Calculated properties

Q: What does PBE+D3(BJ) give for antimony(III) selenide (Sb₂Se₃) (Pnma, no. 62) (+0.75% biaxial strain parallel to (100))?
A: The distance from Sb to its farthest first-shell neighbor is 3.135 Å and the out-of-plane strain ε⊥ for the (100) orientation is -0.676 %.

Q: What does PW91 give for a freestanding sheet of Zr₂Mo₂Te₃Se₅ (remark: doubtful: it includes the strain energy of another functional's geometry)?
A: The formation energy per atom is -0.66 eV/atom.

Q: What does DFT-HSE06 give for a sheet of BiSbSe2Te (+4% uniaxial strain along a shortest lattice vector)?
A: The theoretical band gap Eg is 1.09 eV.

Task: estimate the DFT-PBEsol result for NaCrO2 (C2/m) (-3% biaxial strain in the (001) plane).
Answer: unit-cell parameter a 4.894 Å, b-axis length 2.891 Å, c 5.679 Å, crystallographic density Dx 4.635 g/cm3, mean nearest-neighbour distance 2.060 Å and shortest Cr–X distance (X in the first shell) 1.979 Å

Task: estimate the DFT (LDA) result for TlCuO (Cmcm) (remark: doubtful: the gap is so narrow that the bands may be inverted).
Answer: electron effective mass 0.12 m₀

Q: What does DFT (LDA) give for In₂Ga₂NAs₃ (Pm, no. 6) (-0.5% biaxial strain parallel to (100))?
A: The energy relative to the unstrained structure is 0.517 meV per atom and the average in-plane stress (tensile positive) is -0.776 GPa.

Q: What does DFT-PBE give for La₂YTi₃O₉ (P-3m1, no. 164) (under 8 GPa pressure)?
A: The relative volume change is -3.941 %.

Task: estimate the PBE+D3(BJ) result for Ga₄TeSeS₂ (P3m1, no. 156).
Answer: bulk modulus B0 31 GPa

Task: estimate the PET-MAD-S 1.6 (machine-learned potential) result for GeSc2Se2Te2 (R3m).
Answer: cell volume per atom 29.2 Å3/atom

Task: estimate the DFT-PBEsol result for Mg₃ZnO₄ (Pm-3m, no. 221).
Answer: Poisson's ratio (Hill) 0.228, longitudinal wave velocity of the polycrystalline aggregate 8.439 km/s, polycrystalline shear wave velocity 5.008 km/s and Debye temperature from elastic constants 781.1 K

Task: estimate the PET-OMat-S (machine-learned potential) result for Fe₅NiO₈ (R-3m, no. 166) (-0.5% biaxial strain parallel to (0001)) (remark: not the ground state).
Answer: energy relative to the unstrained structure 0.451 meV per atom and average in-plane stress (tensile positive) -1.349 GPa

Task: estimate the DFT-PBEsol result for δ-titanium dihydride (uniaxial strain ∥ [111]: +1.2%) (remark: without LO-TO splitting).
Answer: highest-frequency Γ mode without LO–TO splitting 1329 cm⁻¹

Task: estimate the DFT-PBEsol result for Hf₅Al₂C₃ (R-3m, no. 166).
Answer: formation energy per atom -0.82 eV/atom

Q: What does PET-MAD-S 1.6 (machine-learned potential) give for Ta₃Nb₂Ru₅ (P4/mmm, no. 123) (-1% biaxial strain parallel to (110)) (remark: doubtful: it relaxed to a cell whose proportions differ from the given one's by over 8%)?
A: The energy relative to the unstrained structure is 2.230 meV per atom and the average in-plane stress (tensile positive) is -2.392 GPa.

Task: estimate the DFT-PBEsol result for 4H-BaRuO3 (P63/mmc) (+2% biaxial strain in the (0001) plane) (remark: doubtful).
Answer: near-Fermi-level density of states (DOS, window half-width ≈ 0.4 eV) 0.609 states/eV per atom and energy relative to the unstrained structure 8.003 meV per atom

Q: What does rev-vdW-DF2 give for Cd₂SeTe (C2/m, no. 12)?
A: The near-Fermi-level density of states (DOS, window half-width ≈ 0.2 eV) is 0.236 states/eV per atom.

Task: estimate the DFT-r2SCAN result for MgAu₃ (Pm-3m, no. 221).
Answer: cell volume per atom 17.3 Å3/atom
When MgAu3 (Cmcm) is measured, the volume is 16.92 Å³/atom (diffraction).

Q: What does DFT-PBEsol give for ZrTaC₂ (Imma, no. 74)?
A: The formation energy per atom is -0.84 eV/atom.

Task: estimate the rev-vdW-DF2 result for Zn5Cd3O8 (Cm) (at 1 GPa).
Answer: cell volume per atom 13.6 Å3/atom

Q: What does DFT-PBEsol give for cubic perovskite CsHgF₃ (-1.2% biaxial strain parallel to (001))?
A: The lowest zone-center optical phonon frequency (negative if imaginary) is 59.52 cm⁻¹ and the average ε∞ is 3.313.

Q: What does DFT-PBE give for CsH2PO4 (P21/m) (+0.75% biaxial strain in the (001) plane)?
A: The unit-cell parameter a is 4.991 Å, the b-axis length is 6.500 Å, the c is 7.955 Å, the crystallographic density Dx is 3.082 g/cm3, the mean nearest-neighbour distance is 1.486 Å and the shortest O–X distance (X in the first shell) is 1.018 Å.
When CsH2PO4 (monoclinic, paraelectric room-temperature phase, P21/m) is measured, a = 7.907, b = 6.388, c = 4.888 Å (300 K, powder X-ray diffraction, on the paper's own axes). When unstrained CsH2PO4 (monoclinic, P21/m) is measured, the density is 3.2 g/cm³.

Task: estimate the CHGNet 0.3.0 (machine-learned potential) result for strontium magnesium tetrafluoride (SrMgF₄) (Cmc2₁, no. 36) (ε_biax = +2% in the (001) plane, all other strains zero).
Answer: energy relative to the unstrained structure 4.009 meV per atom and average in-plane stress (tensile positive) 2.300 GPa

Task: estimate the DFT-HSE06 result for molybdenum sulfoselenide (MoSeS) (P-3m1, no. 164) (+1.2% biaxial strain parallel to (0001)).
Answer: theoretical band gap Eg 1.02 eV
As measured, MoSeS (P3m1) has an optical gap of 1.78 eV (film, 1 layer, 0 K, photoluminescence of the neutral exciton).

Task: estimate the rigid-ion Morse (force field) result for cubic perovskite barium titanium oxide (uniaxial strain ∥ [111]: +3%).
Answer: energy relative to the unstrained structure 10.72 meV per atom and applied uniaxial stress (σ > 0 for tension) 8.844 GPa

Task: estimate the PBE+U result for Li₂MnOF₄ (Cmc2₁, no. 36).
Answer: formation energy per atom -2.69 eV/atom

Q: What does DFT-PBEsol give for Ba₃ZrTi₂O₉ (P4mm, no. 99) (uniaxial strain ∥ [100]: +2.4%)?
A: The electron effective mass is 0.65 m₀.

Q: What does DFT-PBEsol give for Zr₃Nb₃SnSb (R3, no. 146)?
A: The near-Fermi-level density of states (DOS, window half-width ≈ 0.2 eV) is 1.365 states/eV per atom.

Q: What does PBE+D3 give for γ-TeO2 (P212121) (+1% biaxial strain in the (100) plane)?
A: The theoretical band gap Eg is 2.83 eV.
When unstrained TeO2 (P41212) is measured, the band gap is 3.58 eV (powder, 295 K, diffuse reflectance).

Q: What does PBE0 give for ZnV2O6 (C2)?
A: The theoretical band gap Eg is 4.86 eV.
Experimentally, ZnV2O6 (C2/m) has a band gap of 2.09 eV (powder, diffuse reflectance).

Task: estimate the GW (G0W0@PBE) result for cubic strontium difluoride.
Answer: theoretical band gap Eg 10.24 eV

Q: What does rev-vdW-DF2 give for CsCl-type ruthenium monoaluminide (-1% biaxial strain parallel to (111)) (remark: without LO-TO splitting)?
A: The highest-frequency Γ mode without LO–TO splitting is 322 cm⁻¹.

Task: estimate the PW91 result for BiPd (P63/mmc) (+2.4% uniaxial strain along [1-100], other dimensions held).
Answer: near-Fermi-level density of states (DOS, window half-width ≈ 0.2 eV) 0.519 states/eV per atom, average Fermi velocity 8.206 10⁵ m/s, energy relative to the unstrained structure 4.349 meV per atom and applied uniaxial stress (σ > 0 for tension) 2.379 GPa